DFT results

PbSi5C3Ge3 in Cm by LAK (remark: doubtful: it includes the strain energy of another functional's geometry) => heat of formation 0.35 eV per atom
CuZnV2O7 in No. 5 by PBE+U => magnetization M 0.09 Bohr magnetons per atom
Cd3SeTe2 in No. 156, at 1.5 GPa by LDA => cell length a 4.410 angstrom, lattice constant c 10.78 angstrom, crystal density 6.141 g cm⁻³, mean distance to the closest neighbouring atom 2.670 angstrom, shortest Te–neighbor distance in the first coordination shell 2.732 angstrom, longest center-to-vertex distance in the Te coordination polyhedron 2.757 angstrom
rhombohedral Bi2Se3 in R-3m, -2% biaxial strain in the (0001) plane by optB88-vdW => V/N 29.8 Å³ per atom [experiment: unstrained Bi2Se3 (R-3m): volume = 28.38 Å³/atom (diffraction)]
CaAg2V2O7 in No. 139 by PBE+U => cell length a 3.817 angstrom, lattice constant c 20.66 angstrom
AlN in F-43m, at 3 GPa by MS2 => average electron effective mass 0.37 m0
GaAl3N4 in Cm, +1% biaxial strain in the (001) plane, other dimensions held by PBEsol => mean distance to the closest neighbouring atom 1.909 angstrom, shortest Ga–neighbor distance in the first coordination shell 1.945 angstrom, longest center-to-vertex distance in the Ga coordination polyhedron 1.966 angstrom
Pb2TiSiO6 in No. 225 by r²SCAN (remark: doubtful) => average electron effective mass 1.76 m0
MoNi3Ge2Si2 in No. 6 by PBE => average nearest-neighbor distance at the 6-coordinate Mo site 2.540 angstrom
SrPb3 in No. 221, +1% biaxial strain in the (111) plane by SCAN => V/N 31.4 Å³ per atom [experiment: unstrained SrPb3 (P4/mmm): volume = 30.84 Å³/atom (diffraction)]
NaBaCeAsO6 in No. 216, -4.5% biaxial strain in the (001) plane by PBEsol => frequency of the lowest Γ-point optical mode (negative values denote imaginary frequencies) -150.2 1/cm, relative permittivity εr (electronic contribution, averaged over directions) 4.878, long-wavelength refractive index n∞ averaged over polarisation directions 2.209, optical birefringence (extraordinary minus ordinary) -0.021
L12 NbRu3 in No. 221, -2.4% biaxial strain in the (001) plane, other dimensions held by PBEsol => frequency of the lowest Γ-point optical mode (negative values denote imaginary frequencies) 162.7 1/cm
B4P3N in No. 215 by SevenNet-l3i5 (machine-learned potential) => frequency of the lowest Γ-point optical mode (negative values denote imaginary frequencies) 343.4 1/cm
Zr10Al3Sb3 in P-62m by PBEsol => density of states within about 0.4 eV of the Fermi energy 0.656 states/eV per atom
Co6PbSb in No. 123 by MACE-MPA-0 (machine-learned potential) => c44 79.46 GPa
ordered Sr0.5Ca0.5O in No. 187, on the lattice of BaCaO2 by PBEsol (remark: without LO-TO splitting) => top zone-centre optical mode 431 1/cm
FeNi5 in No. 164, +1.2% uniaxial strain along [0001] by PBE => magnetization M 0.95 Bohr magnetons per atom
FeAl2F9 in No. 164, +2% biaxial strain in the (0001) plane by PET-OMat-S (machine-learned potential) => V/N 13.2 Å³ per atom
PbSnCl4, atomically thin sheet, +4% uniaxial strain along a shortest lattice vector, other dimensions held by PBE => ionisation energy 6.79 eV
GeSi5N8 in Pm by LDA => hole effective mass mh* harmonically averaged over directions 1.066 m0
MnSe in No. 194, +1% uniaxial strain along [0001] by HSEsol => computed minimum direct band gap 2.354 eV, largest local spin magnetic moment μ_spin 4.344 Bohr magnetons [experiment: MnSe (F-43m): band gap = 3.4 eV (film)]
MgSn2O3, atomically thin sheet, +1% uniaxial strain along a shortest lattice vector by LDA => cell length a 5.443 angstrom, b-axis length 16.09 angstrom, mean distance to the closest neighbouring atom 2.040 angstrom, separation of the outermost nuclei along the surface normal 2.352 angstrom, shortest O–neighbor distance in the first coordination shell 1.960 angstrom, longest center-to-vertex distance in the O coordination polyhedron 2.233 angstrom
TaS2 in No. 166 by r²SCAN+rVV10 => density of states within about 0.2 eV of the Fermi energy 0.492 states/eV per atom, average band velocity magnitude at EF 5.363 10⁵ m/s
HfO2 in Pca21, -1.6% uniaxial strain along [010] by vdW-DF => V/N 11.6 Å³ per atom [experiment: unstrained HfO2 (P21/c): volume = 11.53 Å³/atom (diffraction)]